Simulation summary

formula & space group & method & volume [Å³ per atom] & experimental value \\
\hline
PbHfO3 & P4mm & DFT-PBE & 15 & PbHfO3 (Pbam): volume = 13.97 Å³/atom (diffraction) \\